Calculations on tetragonal Cd2LaInSi (I4mm) with PET-MAD-S 1.6 (machine-learned potential) yield a volume of 23.5 Å³ per atom.
With r2SCAN meta-GGA, we obtain for Sc5IrIn4 (P4/mmm) a volume of 21.2 Å³ per atom.
With r2SCAN+D3(BJ)-ATM, we obtain for orthorhombic NbAlRu (Pmma) a volume of 15.4 Å³ per atom.
Calculations on CrTe2 (C2/m) (spins parallel) with DFT (PBEsol) yield a volume of 24.3 Å³ per atom.
Measurements on SrMg3SiN4 (I41/a) find a volume of 12.40 Å³/atom (293 K, diffraction). Calculations on monoclinic SrMg3SiN4 (Cm) with r2SCAN meta-GGA yield a volume of 12.5 Å³ per atom.
In the lab, CB4Cl6O (R3m) at ambient pressure shows a volume of 22.69 Å³/atom (292 K, diffraction). With MACE-MPA-0+D3(BJ) (machine-learned potential), we obtain for CB4Cl6O (R3m) (at 1.5 GPa) a volume of 20.0 Å³ per atom.
With EAM (force field), we obtain for tetragonal Co5AlCu (I4mm) (remark: doubtful: it relaxed to a cell whose proportions differ from the given one's by over 8%) a volume of 11.9 Å³ per atom.
Calculations on Zr2GeAs3 (P-4m2) with SG4 yield a volume of 18.4 Å³ per atom.
Calculations on tetragonal CdPbP2 (P-4m2) with SevenNet-l3i5 (machine-learned potential) yield a volume of 28.4 Å³ per atom.
Experiment gives unstrained Ti (P63/mmc) a volume of 17.64 Å³/atom (diffraction). Calculations on rhombohedral titanium (R-3m) (-0.8% [1-100] uniaxial strain) with MEAM (force field) yield a volume of 17.6 Å³ per atom.
Calculations on orthorhombic TaGeW2Si2 (Amm2) with PET-OMat-S (machine-learned potential) yield a volume of 15.3 Å³ per atom.
Calculations on Hg2Cd3Se3Te2 (Cm) with DFT (PBEsol) yield a volume of 30.8 Å³ per atom.
With vdW-DF2, we obtain for rhombohedral CsOsBr6 (R-3m) (pressurized to 1 GPa) a volume of 36.3 Å³ per atom.
With DFT (PBEsol), we obtain for Zn3STe2 (P3m1) a volume of 25.0 Å³ per atom.
Calculations on NbV4Rh (F-43m) (-3% uniaxial strain along [001]) with DFT-LDA yield a volume of 13.4 Å³ per atom.
With DFT (PBEsol), we obtain for monoclinic Au2CdGeSe3Te (Cm) a volume of 26.6 Å³ per atom.
Calculations on rhombohedral BaRa2In3Si3H3 (R3) with PET-MAD-S 1.6 (machine-learned potential) yield a volume of 24.9 Å³ per atom.
Calculations on monoclinic TiAl6 (C2/m) with r2SCAN meta-GGA yield a volume of 16.2 Å³ per atom.
With SevenNet-0 (machine-learned potential), we obtain for tetragonal Fe5GaIn2 (P4/mmm) (pressurized to 15 GPa) (remark: doubtful: it relaxed to a cell whose proportions differ from the given one's by over 8%) a volume of 12.8 Å³ per atom.
With r2SCAN meta-GGA, we obtain for orthorhombic Hf3Co2Ti2Si5 (Pmm2) a volume of 17.2 Å³ per atom.
With DFT (PBEsol), we obtain for orthorhombic CuAu2Sb (Pmmm) a volume of 19.7 Å³ per atom.
With r2SCAN meta-GGA, we obtain for orthorhombic Nb2MoIr3Co6 (Pmmm) (+2.4% equibiaxial strain in (001)) (remark: doubtful) a volume of 13.2 Å³ per atom.
With PET-OMat-S+D3(BJ) (machine-learned potential), we obtain for KGeBiI6 (P312) a volume of 43.0 Å³ per atom.
With DFT (PBEsol), we obtain for Cd10SSeTe8 (C2/m) a volume of 25.7 Å³ per atom.